DFT results

VGeO2 (R-3m) | r²SCAN | average volume per atom: 12.1 A^3/atom
ZnSnAsP (I212121), 1 + 1 superlattice | HSE | average volume per atom: 24.0 A^3/atom
Hf6GeBi2 (P-6) | r²SCAN (remark: doubtful) | average volume per atom: 21.9 A^3/atom
Ni3Cu intermetallic (No. 12) | EAM (force field) | average volume per atom: 11.1 A^3/atom
MoWPt4Pd4 (P2/m), 1 + 1 superlattice | r²SCAN | average volume per atom: 15.1 A^3/atom
GeHf2Ru2Si (No. 187), SL with (m, n) = (2, 2) | r²SCAN | average volume per atom: 16.2 A^3/atom
CdTiAlGa (Pmm2), 2 + 2 superlattice | MACE-MPA-0 (machine-learned potential) | average volume per atom: 16.9 A^3/atom
SmAgPb intermetallic (No. 186) | GGA-PBEsol | average volume per atom: 25.5 A^3/atom
NbVCr4 intermetallic (No. 51), SL with (m, n) = (2, 2) | r²SCAN | average volume per atom: 13.0 A^3/atom
3R-NbSe2 (R3m) | r2SCAN+D3(BJ) | average volume per atom: 22.0 A^3/atom; vs experiment: volume 21.62 Å³/atom (diffraction)
Nb2NiPtGe2 (niobium nickel platinum germanide) (No. 26), SL with (m, n) = (1, 1) | r²SCAN | average volume per atom: 15.1 A^3/atom
HfTi2N (hafnium titanium nitride) (No. 36) | SevenNet-0 (machine-learned potential) | average volume per atom: 15.1 A^3/atom
BiNbO4 (P2/c) | GGA-PBEsol | average volume per atom: 13.0 A^3/atom; vs experiment: BiNbO4 (P-1): volume 13.55 Å³/atom (diffraction)
ordered Cd0.5Zn0.5S (No. 160) | LDA | average volume per atom: 21.4 A^3/atom
Ca2Cu2LaScSe6 (No. 6), SL with (m, n) = (1, 1) | PET-OMat-S (machine-learned potential) | average volume per atom: 24.3 A^3/atom
L11 AgPt (No. 166) | MS2 | average volume per atom: 15.6 A^3/atom
VCoSi2 (vanadium cobalt silicide) (No. 129) | HSE | average volume per atom: 12.0 A^3/atom
LuNiAl2 intermetallic (No. 63) | r²SCAN | average volume per atom: 16.8 A^3/atom
HfBiSb (hafnium bismuth antimonide) (No. 129), SL with (m, n) = (1, 1) | PET-MAD-S 1.6 (machine-learned potential) | average volume per atom: 26.1 A^3/atom
MnNiSSe (No. 25), SL with (m, n) = (1, 1) | r2SCAN+rVV10 | average volume per atom: 17.1 A^3/atom
Ta5V5Cu2 (Pmma), 2 + 2 superlattice | r²SCAN | average volume per atom: 15.1 A^3/atom
ZrTiSi (zirconium titanium silicide) (No. 28), SL with (m, n) = (2, 2) | HSE | average volume per atom: 17.6 A^3/atom
LaAg2AlIn intermetallic (No. 107), SL with (m, n) = (1, 1) | PET-OMat-S (machine-learned potential) | average volume per atom: 23.4 A^3/atom
TaPt2Ni intermetallic (No. 139) | r2SCAN+rVV10 | average volume per atom: 14.4 A^3/atom
AgAu intermetallic (No. 221), SL with (m, n) = (1, 1) | MACE-MPA-0 (machine-learned potential) | average volume per atom: 18.2 A^3/atom
3R-AgO2Sc | GGA-PBEsol | average volume per atom: 13.5 A^3/atom
NbIn (R-3m) | HSE | average volume per atom: 20.7 A^3/atom
Bi2Se3Sn2Te3 (No. 6), SL with (m, n) = (1, 1) | r2SCAN+rVV10 | average volume per atom: 30.4 A^3/atom
body-centered cubic silver | MACE-MPA-0 (machine-learned potential) | average volume per atom: 18.3 A^3/atom; vs experiment: Ag (Fm-3m): volume 17.05 Å³/atom (293 K, diffraction)
ordered Al0.5Ga0.5Te (No. 123), SL with (m, n) = (1, 1) | GGA-PBEsol | average volume per atom: 24.3 A^3/atom
MgP2 (magnesium phosphide) (No. 98) | SG4 | average volume per atom: 20.9 A^3/atom
Co2Ag intermetallic (No. 139) | SevenNet-0 (machine-learned potential) (remark: doubtful: it relaxed to a cell whose proportions differ from the given one's by over 8%) | average volume per atom: 13.1 A^3/atom